| crystal | symmetry | experiment | functional | remark | result |
|---|---|---|---|---|---|
| barium zirconium titanium oxide (Ba2ZrTiO6) | Fm-3m | - | HSE | - | computed E_g^dir 3.87 eV |
| NaBiGe2Cl14 | P-31c | - | HSE | - | computed E_g^dir 2.33 eV |
| barium metatitanate | Cmcm | BaTiO3 (P4mm): smallest direct gap 3.05 eV (298 K, optical absorption) | HSE | - | computed E_g^dir 3.26 eV |
| calcium nickel oxide (CaNiO3) | P6_322 | - | r2SCAN+U | - | computed E_g^dir 2.19 eV |
| CdCl2 | R-3m | band gap 6.4 eV (single crystal, near-normal-incidence reflectance) | HSE | - | computed E_g^dir 5.13 eV |
| Pb2SeCl2 | P-3m1 | - | HSE | - | computed E_g^dir 2.25 eV |
| lithium rhenium oxide (Li5ReO6) | C2/m | - | HSE | - | computed E_g^dir 3.72 eV |
| cesium gold sulfide (CsAu3S2) | P-3m1 | - | HSE | - | computed E_g^dir 2.75 eV |
| CsMgH3 | R-3m | - | HSE | - | computed E_g^dir 4.27 eV |
| BiSbCl6 | R3 | - | HSE06+D3 | - | computed E_g^dir 4.03 eV; mass density 3.60 g cm⁻³; energy relative to competing phases 44 meV per atom |
| cesium palladium iodide (Cs2PdI4) | P4/mmm | - | HSE | - | computed E_g^dir 2.27 eV |
| elpasolite Cs2NaLuCl6 | Fm-3m | - | HSE | - | computed E_g^dir 6.87 eV |
| BiScO4 | P2/c | - | r2SCAN+rVV10 | - | computed E_g^dir 1.63 eV |
| KLiSb2O6 | R3 | - | HSE06+D3 | - | computed E_g^dir 2.65 eV; mass density 5.63 g cm⁻³; energy relative to competing phases 124 meV per atom |
| cesium thallium bromide (Cs3Tl2Br9) | P-3m1 | - | HSE | - | computed E_g^dir 0.89 eV |
| potassium tetraselenoantimonate | R3c | - | HSE | - | computed E_g^dir 2.40 eV |
| cesium sodium molybdenum oxide (CsNaMoO4) | I-4 | - | r²SCAN | - | computed E_g^dir 5.16 eV |
| CaPb(OH)4 | P2/m | - | HSE | - | computed E_g^dir 4.14 eV |
| sodium holmium chloride (NaHoCl4) | P2/c | - | r2SCAN+rVV10 | 4f levels left out | computed E_g^dir 5.43 eV |
| ZrNF | P21/c | - | HSE | - | computed E_g^dir 3.75 eV |
| portlandite (calcium dihydroxide) | - | - | r²SCAN | - | computed E_g^dir 4.90 eV |
| Li3TcO5 | Pc | - | HSE | - | computed E_g^dir 3.23 eV |
| lithium strontium copper selenide (LiSr2Cu3Se4) | P2_1/m | - | HSE | - | computed E_g^dir 1.88 eV |
| MgGaIO6 | P312 | - | HSE | - | computed E_g^dir 2.79 eV |